Computed values

Mg2PbS3 [P-3m1], under biaxial strain of +2% in the (0001) plane, other dimensions fixed by M05 -> calculated lowest direct bandgap 3.221 eV
CaGa2B2O7 [R32], under 2 GPa by r2SCAN meta-GGA -> calculated lowest direct bandgap 4.671 eV
SiS2 (silicon disulfide) [P3_221], under 1.5 GPa by DFT-LDA -> calculated lowest direct bandgap 2.135 eV
Ba3SnS4 [Pmm2], under 8 GPa by AM05 -> calculated lowest direct bandgap 1.363 eV
Li2AlIrO4 [P2/m], -2% biaxial strain in the (100) plane by DFT-LDA -> calculated lowest direct bandgap 1.645 eV
CaMgPt2O6 [R3] by HSE06 hybrid DFT -> calculated lowest direct bandgap 2.514 eV
CdSnPAs [I2_12_12_1], (100) plane strained biaxially by +1% by HSE06 hybrid DFT -> calculated lowest direct bandgap 0.674 eV, strain energy 1.257 meV/atom, avg. in-plane stress (+ = tension) 0.805 GPa
InAl4AsSb4 [R3m] by r2SCANh -> calculated lowest direct bandgap 1.287 eV
CaSe2 [C2/c] by DD-r2SCANH+SOC -> calculated lowest direct bandgap 1.333 eV
Ag2AuTlTiSe4 [P-42m], on the lattice of Ag2AuTlTiS4 by HSE12 -> calculated lowest direct bandgap 2.902 eV
InGaO3 [Cmc21] by HSE06+D3(BJ) -> calculated lowest direct bandgap 3.488 eV; vs experiment: InGaO3 (β-Ga2O3 type, C2/m): band gap 3.3 eV (approximate)
CdHg3ZnS5 [Imm2], under 2 GPa by r2SCAN meta-GGA -> calculated lowest direct bandgap 0.563 eV
LiAlI4 (lithium tetraiodoaluminate) [I-4] by Hartree-Fock+SOC -> calculated lowest direct bandgap 10.56 eV
CsLaTeSe [R3m] by DFT (PBEsol) -> calculated lowest direct bandgap 2.046 eV
wurtzite gallium phosphide [P6_3mc] by r2SCAN50 -> calculated lowest direct bandgap 4.497 eV; vs experiment: GaP (P63mc): band gap 2.19 eV (nanostructure, film, 10 K, photoluminescence excitation)
cotunnite hafnium oxide [Pnma], (001) plane strained biaxially by +2.4% by HSE06 hybrid DFT -> calculated lowest direct bandgap 5.085 eV, strain energy 14.97 meV/atom, avg. in-plane stress (+ = tension) 9.613 GPa; vs experiment: unstrained HfO2 (phase not stated): smallest direct gap 5.9 eV
MgCdSSe [R3m], under biaxial strain of -2.25% in the (0001) plane, other dimensions fixed by r2SCAN meta-GGA -> calculated lowest direct bandgap 1.914 eV
GaAl5PAs5 [P3m1], under biaxial strain of +2.4% in the (0001) plane, other dimensions fixed by DD-r2SCANH -> calculated lowest direct bandgap 2.011 eV
Ba2La2O2S3 [C2/m] by r2SCAN+D3(BJ)-ATM -> calculated lowest direct bandgap 2.646 eV
Sc2PbSnO6 [R3], (0001) plane strained biaxially by +2% by HSE06 hybrid DFT -> calculated lowest direct bandgap 3.445 eV, strain energy 10.15 meV/atom, avg. in-plane stress (+ = tension) 6.166 GPa
ScAs3Se4Te2 [Cm] by HSEsol+SOC -> calculated lowest direct bandgap 0.757 eV
NbOCl2Br [C2/m] by OFR2 -> calculated lowest direct bandgap 2.274 eV
Na2SCl4IBr [I4] by DFT (PBEsol) -> calculated lowest direct bandgap 1.652 eV
CsAuSe3 [C2/c], shear strain of +2.4% between the [001] and [010] directions by HSE06 hybrid DFT -> calculated lowest direct bandgap 1.815 eV
HfPt2Se5Te [P3m1], -2.4% biaxial strain in the (0001) plane by DFT-LDA (remark: doubtful: the gap is so narrow that the bands may be crossed or inverted) -> calculated lowest direct bandgap 0.778 eV
Li2CdSiTe4 [I-42m] by HSE06 hybrid DFT -> calculated lowest direct bandgap 2.121 eV
Ga5AlP4As2 [P3m1], +1% uniaxial strain along [11-20] by r2SCAN+D3(BJ) -> calculated lowest direct bandgap 1.228 eV
Al2B3N5 [Imm2], under 3 GPa by rSCAN -> calculated lowest direct bandgap 3.836 eV
beta-gallium(II) sulfide [P6_3/mmc], shear strain of +2.4% between the [1-100] and [0001] directions by HSE06+D3 -> calculated lowest direct bandgap 2.812 eV, strain energy 0.222 meV/atom, σ_shear 0.132 GPa; vs experiment: unstrained GaS (P63/mmc): smallest direct gap 2.79 eV (powder, diffuse reflectance)
α-tin monosulfide [Pnma], (100) plane strained biaxially by +2% by AM05 -> calculated lowest direct bandgap 1.250 eV; vs experiment: unstrained SnS (orthorhombic, Pnma): smallest direct gap 1.3 eV (bulk)
Cu2CaGeTe4 [I-42m], (100) plane strained biaxially by -0.8% by HSE06 hybrid DFT -> calculated lowest direct bandgap 1.638 eV, strain energy 0.444 meV/atom, avg. in-plane stress (+ = tension) -0.287 GPa
Sc2GaAlN4 [P4/mmm], under 2.5 GPa by M08-HX -> calculated lowest direct bandgap 4.767 eV